Simulation summary

We ran r²SCAN on GaPd₃Ca₂ in R3̄m and found that its formation enthalpy is -0.81 eV/atom. We ran r²SCAN on Zr₂SrBaO₃N₂ in P4/nmm and found that its theoretical density is 5.59 g/cm^3 and its cohesive energy Ec is 6.39 eV/atom. We ran GGA-PBE on AlGaLa₂O₆ in R3̄ and found that its formation enthalpy is -2.95 eV/atom. We ran r2SCAN+rVV10 on TiCl₃ in C2/m and found that its average volume per atom is 25.9 Å³/atom. Measurements on TiCl3 (R-3) find a volume of 24.04 Å³/atom (diffraction). When scheelite-type ReNaO₄ is calculated with HSE, the magnetic moment is 0.00 Bohr magnetons per atom. When CoBaP₂ in Cmcm is calculated with the learned potential PET-OMATPES, at its own relaxed structure and not DFT's, the equilibrium volume predicted by a machine-learned interatomic potential is 24.88 Å³/atom, the formation energy from a machine learning potential at its own optimized geometries is -0.792 eV/atom and the MLIP energy above competing phases (MLIP-relaxed structures) is 156 meV/atom. When KSc2InSe4 in P2/m is calculated with r2SCAN+rVV10, the theoretical density is 4.58 g/cm^3, the formation energy ΔEcp relative to the most competing phases is 14 meV/atom and the cohesive energy Ec is 4.47 eV/atom. When Lu₈Sr₅O₁₇ in C2/m is calculated with r2SCANh, the computed Eg^dir is 4.38 eV and the theoretical density is 8.24 g/cm^3. We ran r2SCAN+rVV10 on Mn5O8 in C2/m and found that its computed Eg^dir is 0.91 eV. We ran GGA-PBE on LiLaSbH in P-6m2 and found that its average volume per atom is 19.3 Å³/atom. We ran r²SCAN on Li₂HSCl in Pnma and found that its magnetic moment is 0.00 Bohr magnetons per atom. We ran r²SCAN on AcRa₂SbO₆ in R3̄ and found that its average volume per atom is 17.3 Å³/atom. We ran r²SCAN on NbHfSrNaO₆ in F4̄3m and found that its theoretical density is 6.03 g/cm^3, its formation energy ΔEcp relative to the most competing phases is 22 meV/atom and its cohesive energy Ec is 6.45 eV/atom. When LiBC₂O₆ in I4̄2d is calculated with HSE, the computed Eg^dir is 7.27 eV, the theoretical density is 2.25 g/cm^3 and the formation energy ΔEcp relative to the most competing phases is 159 meV/atom. We ran r²SCAN on PtGdAs in P6̄m2 and found that its average volume per atom is 20.7 Å³/atom. We ran HSE on HgCsBr₃ in Pm3̄m and found that its computed energy band gap is 0.00 eV. Experiment gives HgCsBr3 (trigonal noncentrosymmetric, P32) a band gap of 3.0 eV (powder, UV-vis diffuse reflectance). When M'-TaLuO₄ is calculated with r²SCAN, the B0 is 135 GPa. When Bi₉Pb₂In₉ in Pmm2 is calculated with r²SCAN, the magnetic moment is 0.00 Bohr magnetons per atom. We ran DD-RSH-CAM with spin-orbit coupling on TlCaI3 in Pm-3m and found that its computed energy band gap is 3.86 eV. We ran GGA-PBE on MnLi₂F₅ in C2/c and found that its formation enthalpy is -2.71 eV/atom. When PtLi₂O₃ in C2/m is calculated with GGA-PBE, the formation enthalpy is -1.34 eV/atom. When NiCl₄O₄ in C2/m is calculated with r2SCAN+U, the magnetic moment is 0.00 Bohr magnetons per atom. We ran r2SCAN+rVV10 on Tl₂SiCl₆ in Fm3̄m and found that its computed energy band gap is 3.21 eV. When Tl3MnO4 in P63 is calculated with r2SCAN+U, the magnetic moment is 0.25 Bohr magnetons per atom. We ran r²SCAN on Ca2La3Sb3As in P63/mcm and found that its largest atom-resolved magnetic moment is 0.04 μ_B, its magnetic polarization J is 0.02 T and its magnitude of the spin polarization at the Fermi level is 40 %. When Ag3BO3 in R-3c is calculated with r2SCAN+rVV10, the magnetic moment is 0.00 Bohr magnetons per atom. We ran r²SCAN on GdAuTl in F-43m and found that its formation enthalpy is -0.59 eV/atom. We ran r2SCAN+U on NiCs₂O₃ in P1̄ and found that its average volume per atom is 21.9 Å³/atom. When BiNi₃SbS₂ in R3̄m is calculated with r²SCAN, the formation enthalpy is -0.29 eV/atom. We ran r2SCAN+U on U₃O₈ in Ama2 and found that its modulus of rigidity (G) is 52 GPa and its Young modulus is 140 GPa. Experiment gives U3O8 (Amm2) a Young's modulus of 172.2 GPa (293 K). We ran r2SCAN+rVV10 on BiAgNa in P6̄m2 and found that its magnetic moment is 0.00 Bohr magnetons per atom. We ran r2SCAN+rVV10 on Nb₃TaHf₄O₁₈ in P1 and found that its formation enthalpy is -3.40 eV/atom.